DFT results

crystal & symmetry & system & theory & calculated band-gap energy [eV] & observed \\
\hline
wurtzite GaAs & P63mc & -3% biaxial strain in the (0001) plane & hybrid DFT (HSE06) & 1.18 & unstrained GaAs (sphalerite, F-43m): band gap 1.43 eV (at Γ) \\
c-BAs & - & - & GW (G0W0@PBEsol) & 1.76 & band gap 1.82 eV (cubic (zinc blende), single crystal, 300 K, UV-visible absorption) \\
Cs2CdPbBr6 & P4/mmm & -1.5% (100) biaxial strain & HSE06@PBE & 1.41 & - \\
Gd2O3 & P-3m1 & lattice parameters set to La2O3 values & PBE0 & 5.38 & unstrained Gd2O3 (bixbyite, Ia-3): band gap 5.3 eV \\
KNaLi2Se2 & P4mm & +1% (001) biaxial strain & PBE0@PBE & 3.72 & - \\
Cs2Sn2Cl3Br3 & P-4m2 & - & hybrid DFT (HSE06) & 1.49 & CsSnCl1.5Br1.5 (alloy, Pm-3m): band gap 2.26 eV (diffuse reflectance) \\
B1 InN & - & lattice parameters set to ScN values & PBE+D3(BJ) & 0.90 & unstrained InN (wurtzite, P63mc): band gap 0.7 eV (298 K, approximate) \\
Pb4TeSe3 & Pm-3m & under uniaxial strain of -3.6% in the [111] direction & optB86b-vdW & 0.00 & - \\
rock-salt LiCl & Fm-3m & +1% biaxial strain in the (001) plane & HSE06@PBE & 7.71 & unstrained LiCl (Fm-3m): band gap 9.5 eV (approximate, exciton absorption not clearly separated, optical absorption) \\
In4GaAlSb6 & Cm & - & DFT (PBE) & 0.00 & - \\
In5GaAl2N8 & Cm & -3.6% biaxial strain parallel to (001), zero out-of-plane strain & DFT (PBEsol) & 0.69 & - \\
HfTiW2Si4 & Pmm2 & - & rev-vdW-DF2 & 0.00 & - \\
Ge2SnSiO8 & P1 & -1.5% (001) biaxial strain & HSE06@PBE & 5.15 & - \\
ZnHgSSe & R3m & +2% strain along [11-20], no Poisson relaxation & HSE06@PBE & 1.14 & - \\
GeReSe4 & P3m1 & under an applied pressure of 0.5 GPa & DFT (PBE) & 0.00 & - \\
Ga6P5As & P3m1 & - & DFT (PBE) & 0.93 & - \\
SnHfO4 & Cmmm & - & GW (G0W0@PBE) & 3.69 & - \\
beta-Sn3N4 & P63/m & +3% biaxial strain in the (0001) plane, other dimensions held & DFT (PBEsol) & 0.00 & unstrained Sn3N4 (Fd-3m): band gap 1.6 eV (powder, soft X-ray absorption and emission spectroscopy) \\
SnSi6 & R3m & lattice parameters set to GeSi6 values & DFT (PBE) & 0.00 & - \\
wurtzite InP & - & - & DFT-LDA & 0.66 & InP (P63mc): band gap 1.42 eV (nanostructure, 300 K, photoluminescence) \\
SnSb2S2Te2 & - & 2D form, ε_biax = -0.5% in plane & DFT (PBE) & 0.49 & - \\
AlB2N3 & Cmcm & under an applied pressure of 8 GPa & vdW-DF & 2.49 & - \\
GeSnO2 & P4mm & on the lattice of CdSnO2 & GW (G0W0@PBE) & 1.97 & - \\
BaTiO2S & P4/mmm & under an applied pressure of 2.5 GPa & PBEsol+U & 0.83 & - \\
Li2SnN2 & P-3m1 & +1.5% strain along [0001], no Poisson relaxation & HSE06@PBE & 3.00 & - \\
high quartz (SiO2) & - & under uniaxial strain of +1.2% in the [1-100] direction & DFT (PBE) & 5.52 & unstrained SiO2 (phase not stated): band gap 9.0 eV (indirect) \\
CdTaVO6 & P-1 & - & DFT (PBEsol) & 2.25 & - \\
Ta3WC4 & C2/c & - & LDA+SOC & 0.00 & - \\
CdPbSe2 & R-3m & - & DFT-LDA & 0.27 & - \\
ScGaN2 & R-3m & lattice parameters set to ScInN2 values & PBE0 & 2.54 & - \\
TiO2 & P3121 & - & GW (G0W0@PBE) & 5.65 & TiO2 (anatase, I41/amd): band gap 3.21 eV (powder, UV-vis diffuse reflectance) \\
Mg2ZnO3 & P-3m1 & +3% (0001) biaxial strain & HSE03 & 4.33 & - \\